DFT results

According to PET-OMat-S (machine-learned potential), Co1 Ru4 V5 (space group P4/mmm) has a ΔEf of -0.2 eV atom⁻¹.
At the PBEsol+SOC level, Cu1 Hg3 Mg2 O6 (space group C2/m) shows an electronic density of states near the Fermi level (within about 0.4 eV) of 0.243 states/eV per atom, a highest spin magnetic moment among all atomic sites of 0.594 Bohr magnetons and a max. abs. orbital moment on a single atom of 0.070 Bohr magnetons.
According to PET-OMat-S (machine-learned potential), As3 Nb2 P3 Ta3 V1 (space group C2) (uniaxial strain ∥ [001]: +3%) has a mean atomic volume of 17 Å³ per atom.
According to GGA-PBEsol, Fe7 Sn1 (space group I4/mmm) (uniaxial strain ∥ [001]: -3%) has an electronic density of states near the Fermi level (within about 0.2 eV) of 0.925 states/eV per atom, a spin polarization near the Fermi level of -15.74 %, a highest spin magnetic moment among all atomic sites of 2.442 Bohr magnetons, a MCA energy (positive for easy-axis anisotropy) of 0.040 meV per atom, a Ku of 0.530 MJ/m³ and an orbital magnetic moment of the most magnetic element of 0.056 Bohr magnetons.
At the r²SCAN level, wurtzite BeSe shows a hole effective mass (harmonic mean over directions) of 0.461 m_0.
In the lab, unstrained SnTe (Fm-3m) shows a volume of 31.55 Å³/atom (diffraction). At the rVV10 level, rock-salt SnTe (space group Fm-3m) (-1.6% uniaxial strain along [001]) shows a mean atomic volume of 33 Å³ per atom.
According to r2SCAN+rVV10, quaternary Heusler CrFeCoGe (-1.6% (001) biaxial strain) has an electronic density of states near the Fermi level (within about 0.2 eV) of 0.537 states/eV per atom, a mean Fermi velocity ⟨vF⟩ of 1.737 10⁵ m/s, a spin polarization near the Fermi level of 93.56 %, a highest spin magnetic moment among all atomic sites of 2.014 Bohr magnetons, an orbital magnetic moment of the most magnetic element of -0.013 Bohr magnetons and a ΔE vs. the undeformed cell of 2.525 meV per atom.
According to SCAN, Ba2 Pb1 Sr1 Te4 (space group P2/m) has a computed minimum direct band gap of 2.267 eV.